First-principles data

Crystal  Space group  experiment  Functional  Average volume per atom [Å^3/atom]
Hf4Zr3N  Cmc21  -  DFT-r2SCAN  20.0
BaSbTe3  P21/m  BaSbTe3 (P212121): volume 35.51 Å³/atom (diffraction)  DFT-r2SCAN  37.0